Task: estimate the DFT (r2SCAN) result for NbN in P63mc.
Answer: electronic density of states near the Fermi level (within about 0.2 eV) 0.253 states/eV per atom and ⟨vF⟩ 3.402 10⁵ m/s

Task: estimate the PBEsol+D3(BJ) result for K4SnS4 in P-43m (+0.75% (001) biaxial strain) (remark: doubtful).
Answer: direction-averaged hole mass mh (harmonic mean) 5.663 m_0

Task: estimate the PET-OMat-S+D3(BJ) (machine-learned potential) result for CdZn2Te3 in P3m1.
Answer: V/N 30 A^3/atom

Task: estimate the DFT-LDA result for t-HfO2 (under an applied pressure of 3 GPa).
Answer: V/N 10 A^3/atom
Measurements on HfO2 (P21/c) at ambient pressure find a volume of 11.53 Å³/atom (diffraction).